GGA-PBEsol predicts that Th₄N₄Br₃Cl in No. 107 has an electron band mass of 0.64 m0. LAK gives Cd₅S₂Te₃ in No. 119 a computed minimum vertical band gap of 1.049 eV. r²SCAN gives RuPt3 in I4/mmm a theoretical density of 19.24 g/cc, a mean nearest-neighbor separation of 2.753 angstrom, a unit-cell parameter a of 3.893 angstrom, a c-axis lattice parameter of 7.814 angstrom and a mean Pt-site bond distance (CN = 12) of 2.756 angstrom. GGA-PBEsol gives CaZn₄O₅ in No. 12 a Voigt–Reuss–Hill shear modulus of 63.80 GPa, an aggregate Young's modulus Y (VRH) of 168.6 GPa, a Poisson's ratio (Voigt–Reuss–Hill average) of 0.321, a longitudinal wave velocity of the polycrystalline aggregate of 6.309 km/s and a shear sound speed (polycrystalline) of 3.238 km/s. GGA-PBEsol predicts that YAuAgAl in No. 216 has a bulk modulus K of 105 GPa. GGA-PBEsol gives Cu₂CdSiSe₄ in No. 121 a Debye temperature from elastic wave velocities of 257.1 K. r²SCAN gives BaMg₂Si₂ in No. 139 a unit-cell parameter a of 4.654 angstrom, a c-axis lattice parameter of 11.01 angstrom, a theoretical density of 3.372 g/cc and a mean nearest-neighbor separation of 2.802 angstrom. In the lab, it shows a = 4.65, c = 11.09 Å (diffraction). r²SCAN+D3(BJ) gives CdHfO₃ in No. 148 (remark: without LO-TO splitting) a highest-frequency Γ mode without LO–TO splitting of 661 1/cm.